DFT results

tetragonal Sn$_{3}$Ge$_{2}$C (space group I-4m2, No. 119)
functional: DFT-r2SCAN
volume: 24.1 Å3/atom

monoclinic Ca$_{2}$Ni$_{2}$Ga (space group C2/m, No. 12)
functional: DFT-PBEsol
volume: 18.7 Å3/atom

tetragonal OsGa$_{3}$ (space group P4$_{2}$/mnm, No. 136)
functional: DFT-PBEsol
volume: 17.7 Å3/atom

hexagonal YSH (space group P-6m2, No. 187)
functional: SCAN
volume: 15.1 Å3/atom

Ga2AlSbAs2 (space group C222)
functional: HISS
volume: 19.9 Å3/atom

tetragonal Sc$_{2}$RuIn (space group P4/mmm, No. 123), at 6 GPa
functional: mBEEF
volume: 18.3 Å3/atom
measured: Sc2RuIn (P4/mmm) at ambient pressure: volume 19.23 Å³/atom (293 K, diffraction)

tetragonal V$_{2}$Al$_{3}$ (space group P4/m, No. 83)
functional: PET-MAD-S 1.6 (machine-learned potential)
volume: 14.3 Å3/atom

hexagonal MoN$_{2}$ (molybdenum dinitride) (space group P6$_{3}$/mmc, No. 194)
functional: DFT-PBEsol
volume: 9.3 Å3/atom